First-principles data

CaIn2P2 in P63/mmc by r²SCAN+rVV10 → formation energy per atom -0.77 eV per atom
CdP2 in Pna21 by HSE06 hybrid DFT → calculated direct band gap 2.46 eV [experiment: CdP2 (P43212): band gap 2.02 eV (single crystal, 293 K)]
intermetallic Fe₁₃Co₂ in #12, (100) surface by r2SCAN meta-GGA → E_surf 2.73 J/m²
TbSc2 in R-3m, (01-15) surface by r2SCAN meta-GGA → E_surf 1.13 J/m²
calcium vanadium oxide (CaV₂O₆) in #12 by a fit to the RPA's screening (on r²SCAN's bands) → screening parameter 1.33 Å⁻¹
Sc₃SbTe₃ in #47 by r2SCAN meta-GGA → formation energy per atom -1.31 eV per atom
L12 MnNi3 in Pm-3m by the RPA on formation and cohesion (on r²SCAN's orbitals) (remark: from α-Mn) → formation energy in the random phase approximation -0.172 eV per atom
AlSiO₃ in #162 by r²SCAN+rVV10 → cell volume per atom 10.7 Å³/atom
zinc-blende GaN by GW (G₀W₀@HSE06) → calculated E_g 3.65 eV [experiment: band gap 3.28 eV]
MnGa in I41/amd by DFT (PBEsol) → elastic shear modulus 55 GPa, E 145 GPa
lanthanum nickel arsenide (LaNiAs₂) in #11, spin-unpolarized by r2SCAN meta-GGA → ρ 6.99 g/cc, E_coh 4.58 eV per atom, N(E_F) 0.816 per eV per atom
Y3Au in Pnma, (111) surface by r2SCAN meta-GGA → E_surf 1.13 J/m²
LaSnBi in Cmcm, (151) surface by r2SCAN meta-GGA → E_surf 0.83 J/m²
antiperovskite MgCo3C in Pm-3m, (111) surface by r2SCAN meta-GGA → E_surf 2.18 J/m²
α-Cu₃V₂O₈ by r²SCAN+U → maximum local moment m_max 0.72 Bohr magnetons, μ_0M 0.00 T, magnetic energy difference ΔE = E_other − E_FM (lowest-energy other order) -5.1 meV per magnetic atom
MoSi2-type FeAl₂ in #139 by r2SCAN meta-GGA → ρ 4.81 g/cc, energy relative to the most stable decomposition products -21 meV/atom, E_coh 4.21 eV per atom, N(E_F) 0.01 per eV per atom